## Mn5Pt3Ni4 (space group Pm)
PET-OMat-S (machine-learned potential) results
remark: not the ground state
modulus of rigidity (Hill average): 73.24 GPa
modulus of elasticity (Hill average): 184.2 GPa
Γ-point frequency of the computational cell's topmost phonon branch: 284.1 cm^-1
Hill-averaged Poisson ratio: 0.258
isotropic aggregate VP: 4.384 km s⁻¹
aggregate shear-wave velocity VS: 2.506 km s⁻¹

## Zn₃CdS₃Se (space group Cm)
PET-OMAD-S (machine-learned potential) results
modulus of rigidity (Hill average): 26.57 GPa
modulus of elasticity (Hill average): 70.46 GPa
Γ-point frequency of the computational cell's topmost phonon branch: 317.2 cm^-1
ΔE_mix vs. Cm Zn₄S₃Se and Cm Cd₄S₃Se: 17.17 meV per atom

## Na3BSe3 (space group C2/c)
PET-OMat-S (machine-learned potential) results
modulus of rigidity (Hill average): 10.70 GPa
modulus of elasticity (Hill average): 26.12 GPa
Γ-point frequency of the computational cell's topmost phonon branch: 672.8 cm^-1
Hill-averaged Poisson ratio: 0.221
isotropic aggregate VP: 3.113 km s⁻¹
aggregate shear-wave velocity VS: 1.863 km s⁻¹

## MgCdGe₂O₆ (space group R3)
SevenNet-0+D3(BJ) (machine-learned potential) results
modulus of rigidity (Hill average): 67.32 GPa
modulus of elasticity (Hill average): 177.4 GPa
elastic constant C11: 310.2 GPa
elastic constant C12: 140.9 GPa
elastic constant C13: 89.44 GPa
elastic constant C33: 230.3 GPa

## Pb4SnSe5 (space group I4/mmm)
DFT-PBEsol results
modulus of rigidity (Hill average): 30.19 GPa
modulus of elasticity (Hill average): 76.27 GPa
elastic constant C11: 92.24 GPa
elastic constant C12: 57.13 GPa
elastic constant C13: 11.30 GPa
elastic constant C33: 138.9 GPa

## CsPbBrCl₂ (space group P4/mmm)
PET-OMAD-S (machine-learned potential) results
modulus of rigidity (Hill average): 7.26 GPa
modulus of elasticity (Hill average): 19.61 GPa
Γ-point frequency of the computational cell's topmost phonon branch: 130.8 cm^-1
Hill-averaged Poisson ratio: 0.351
isotropic aggregate VP: 2.685 km s⁻¹
aggregate shear-wave velocity VS: 1.285 km s⁻¹

## Cu₂InAlO₄ (space group P3̄m1)
SevenNet-0 (machine-learned potential) results
modulus of rigidity (Hill average): 37.47 GPa
modulus of elasticity (Hill average): 103.1 GPa
elastic constant C11: 164.8 GPa
elastic constant C12: 84.63 GPa
elastic constant C13: 107.2 GPa
elastic constant C33: 451.1 GPa

## In₄P₂AsSb (space group Pmm2)
PET-OMat-S (machine-learned potential) results
modulus of rigidity (Hill average): 25.66 GPa
modulus of elasticity (Hill average): 65.37 GPa
Hill-averaged Poisson ratio: 0.274
empirically predicted hardness HV: 3.874 GPa
isotropic aggregate VP: 4.045 km s⁻¹
aggregate shear-wave velocity VS: 2.258 km s⁻¹

## zinc-blende CdSe (space group F-43m)
DFT-r2SCAN results
modulus of rigidity (Hill average): 15.12 GPa
modulus of elasticity (Hill average): 41.32 GPa
elastic constant C11: 62.72 GPa
elastic constant C12: 45.86 GPa
elastic constant C44: 22.35 GPa
Hill-averaged Poisson ratio: 0.366
experiment: CdSe (F-43m): Young's modulus = 53 GPa (film, on GaSb (211)B substrate, nanoindentation); CdSe (P63mc): shear modulus = 15.3 GPa, Poisson's ratio = 0.37

## dibismuth tritelluride (space group R3̄m)
DFT (LDA) results
modulus of rigidity (Hill average): 25.93 GPa
modulus of elasticity (Hill average): 65.15 GPa
elastic constant C11: 85.49 GPa
elastic constant C12: 22.30 GPa
elastic constant C13: 33.15 GPa
elastic constant C33: 56.52 GPa
experiment: shear modulus = 18 GPa (polycrystal, 300 K, resonant ultrasound), Young's modulus = 32 GPa, C11 = 68.47 GPa (single crystal, 300 K, sound velocity), C12 = 21.8 GPa (280 K, ultrasound), C13 = 27.04 GPa (single crystal, 300 K), C33 = 52 GPa (Brillouin scattering near the c axis)

## SrCdSbF (space group P4/nmm)
DFT-PBEsol results
modulus of rigidity (Hill average): 21.84 GPa
modulus of elasticity (Hill average): 56.82 GPa
elastic constant C11: 102.2 GPa
elastic constant C12: 21.94 GPa
elastic constant C13: 33.80 GPa

## TiSnSe₄ (space group Imma)
MACE-MPA-0 (machine-learned potential) results
modulus of rigidity (Hill average): 14.08 GPa
modulus of elasticity (Hill average): 35.93 GPa
Hill-averaged Poisson ratio: 0.276
isotropic aggregate VP: 2.978 km s⁻¹
aggregate shear-wave velocity VS: 1.657 km s⁻¹
Debye temperature from elastic constants: 185.4 K

## RbLuOS (space group R3m)
MACE-MPA-0 (machine-learned potential) results
modulus of rigidity (Hill average): 36.30 GPa
modulus of elasticity (Hill average): 91.44 GPa
elastic constant C11: 134.4 GPa
elastic constant C12: 47.70 GPa
elastic constant C13: 29.46 GPa
elastic constant C33: 98.87 GPa

## beta-carborundum
DFT (LDA) results
modulus of rigidity (Hill average): 192.0 GPa
modulus of elasticity (Hill average): 449.5 GPa
elastic constant C11: 399.7 GPa
elastic constant C12: 141.3 GPa
elastic constant C44: 250.4 GPa
Hill-averaged Poisson ratio: 0.171
experiment: shear modulus = 186 GPa (β), Young's modulus = 410 GPa (3C, polycrystal), C11 = 390 GPa (cubic), C12 = 142 GPa (cubic), C44 = 256 GPa (cubic), Poisson's ratio = 0.19 (β)

## HfWO₅ (space group Cc)
CHGNet 0.3.0+D3(BJ) (machine-learned potential) results
modulus of rigidity (Hill average): 50.04 GPa
modulus of elasticity (Hill average): 126.8 GPa
Γ-point frequency of the computational cell's topmost phonon branch: 949.5 cm^-1
Hill-averaged Poisson ratio: 0.267
isotropic aggregate VP: 4.331 km s⁻¹
aggregate shear-wave velocity VS: 2.441 km s⁻¹

## ThRhAl (space group P6̄2m)
SevenNet-0 (machine-learned potential) results
modulus of rigidity (Hill average): 16.91 GPa
modulus of elasticity (Hill average): 48.46 GPa
elastic constant C11: 133.0 GPa
elastic constant C12: 104.2 GPa
elastic constant C13: 115.1 GPa
elastic constant C33: 169.2 GPa

## Co₅Ni (space group P2/m)
MEAM (force field) results
modulus of rigidity (Hill average): 89.45 GPa
modulus of elasticity (Hill average): 234.5 GPa
Hill-averaged Poisson ratio: 0.310
isotropic aggregate VP: 6.058 km s⁻¹
aggregate shear-wave velocity VS: 3.176 km s⁻¹
Debye temperature from elastic constants: 475.1 K

## potassium lutetium tetrafluoride (space group R3̄m)
DFT-PBE results
modulus of rigidity (Hill average): 27.28 GPa
modulus of elasticity (Hill average): 69.76 GPa
elastic constant C11: 100.8 GPa
elastic constant C12: 50.41 GPa
elastic constant C13: 26.82 GPa

## ScGaO₃ (space group C2/m)
DFT-PBEsol results
modulus of rigidity (Hill average): 65.03 GPa
modulus of elasticity (Hill average): 170.9 GPa
Hill-averaged Poisson ratio: 0.314
isotropic aggregate VP: 7.220 km s⁻¹
aggregate shear-wave velocity VS: 3.762 km s⁻¹

## WMoSe2Te2 (space group P-6m2)
rev-vdW-DF2 results
modulus of rigidity (Hill average): 35.00 GPa
modulus of elasticity (Hill average): 83.67 GPa
elastic constant C11: 157.2 GPa
elastic constant C12: 32.46 GPa

## W₄Se₇Te (space group Pm)
GFN1-xTB (tight binding) results
modulus of rigidity (Hill average): 47.86 GPa
modulus of elasticity (Hill average): 114.0 GPa
Hill-averaged Poisson ratio: 0.191

## Mn₃FeCo₄B₄ (space group Amm2)
PET-OMat-S (machine-learned potential) results
modulus of rigidity (Hill average): 126.3 GPa
modulus of elasticity (Hill average): 314.9 GPa
Γ-point frequency of the computational cell's topmost phonon branch: 570.0 cm^-1
ΔE_mix vs. Fmmm FeCoB and Fmmm MnCoB: 7.888 meV per atom
Hill-averaged Poisson ratio: 0.247
isotropic aggregate VP: 6.920 km s⁻¹

## Hg₄Se₃S (space group P4̄3m)
PET-MAD-S 1.6 (machine-learned potential) results
modulus of rigidity (Hill average): 13.11 GPa
modulus of elasticity (Hill average): 36.07 GPa
ΔE_mix vs. F4̄3m HgSe and F4̄3m HgS: 3.530 meV per atom
Hill-averaged Poisson ratio: 0.375
isotropic aggregate VP: 2.921 km s⁻¹
aggregate shear-wave velocity VS: 1.304 km s⁻¹

## Y2InGaAl2N6 (space group P1)
SevenNet-0 (machine-learned potential) results
modulus of rigidity (Hill average): 55.35 GPa
modulus of elasticity (Hill average): 147.0 GPa
Γ-point frequency of the computational cell's topmost phonon branch: 665.4 cm^-1
ΔE_mix vs. Cm YGaAlN₃ and Cm YInAlN₃: 0.970 meV per atom
Hill-averaged Poisson ratio: 0.328
isotropic aggregate VP: 6.583 km s⁻¹

## Ru₂CuAl₆ (space group C2/m)
PET-MAD-S 1.6 (machine-learned potential) results
modulus of rigidity (Hill average): 71.70 GPa
modulus of elasticity (Hill average): 184.1 GPa
Hill-averaged Poisson ratio: 0.284
isotropic aggregate VP: 6.441 km s⁻¹
aggregate shear-wave velocity VS: 3.539 km s⁻¹
Debye temperature from elastic constants: 489.9 K

## Mn₃Co₃Si₂ (space group R3̄m)
SevenNet-0 (machine-learned potential) results
modulus of rigidity (Hill average): 46.02 GPa
modulus of elasticity (Hill average): 125.1 GPa
elastic constant C11: 305.2 GPa
elastic constant C12: 137.6 GPa
elastic constant C13: 75.36 GPa
elastic constant C33: 197.7 GPa

## PtNiGeSi (space group P21/m)
PET-OMat-S (machine-learned potential) results
modulus of rigidity (Hill average): 57.63 GPa
modulus of elasticity (Hill average): 152.8 GPa

## Mg₂ZnCuO₄ (space group Pm)
MACE-MPA-0 (machine-learned potential) results
modulus of rigidity (Hill average): 28.52 GPa
modulus of elasticity (Hill average): 78.46 GPa
Γ-point frequency of the computational cell's topmost phonon branch: 537.1 cm^-1

## PdNiGeSi (space group P2₁/m)
SevenNet-0 (machine-learned potential) results
modulus of rigidity (Hill average): 25.92 GPa
modulus of elasticity (Hill average): 73.19 GPa

## GeSn₃Si₂N₈ (space group Pm)
PET-OMat-S (machine-learned potential) results
modulus of rigidity (Hill average): 52.52 GPa
modulus of elasticity (Hill average): 140.7 GPa
Γ-point frequency of the computational cell's topmost phonon branch: 932.0 cm^-1
ΔE_mix vs. Pm GeSi₅N₈ and Pm GeSn₅N₈: 66.78 meV per atom
Hill-averaged Poisson ratio: 0.339
empirically predicted hardness HV: 7.930 GPa

## Mg₂Si₂As₃P (space group C2)
PET-OMat-S (machine-learned potential) results
modulus of rigidity (Hill average): 29.23 GPa
modulus of elasticity (Hill average): 75.53 GPa
Γ-point frequency of the computational cell's topmost phonon branch: 433.7 cm^-1
ΔE_mix vs. I4̄2d MgSiP₂ and I4̄2d MgSiAs₂: 2.014 meV per atom
Hill-averaged Poisson ratio: 0.292
isotropic aggregate VP: 5.571 km s⁻¹

## Ca2Al7GaO14 (space group P1)
MACE-MPA-0+D3(BJ) (machine-learned potential) results
modulus of rigidity (Hill average): 43.74 GPa
modulus of elasticity (Hill average): 116.0 GPa
Γ-point frequency of the computational cell's topmost phonon branch: 903.4 cm^-1
ΔE_mix vs. C2/c CaGa₄O₇ and C2/c CaAl₄O₇: 1.013 meV per atom
Hill-averaged Poisson ratio: 0.326
isotropic aggregate VP: 7.440 km s⁻¹